Simulation summary

PtS2 (space group Fd-3m), (001) surface, 10.0 Å film by HSE -> computed direct band gap 1.106 eV
ordered Ge0.8Si0.2(100) surface (space group C2/m), H-terminated 11.5 Å slab by r²SCAN -> computed direct band gap 1.410 eV; vs observed: Ge0.8Si0.2 (hexagonal (lonsdaleite, 2H) random alloy, P63/mmc): band gap = 0.57 eV (nanostructure, 4 K, photoluminescence)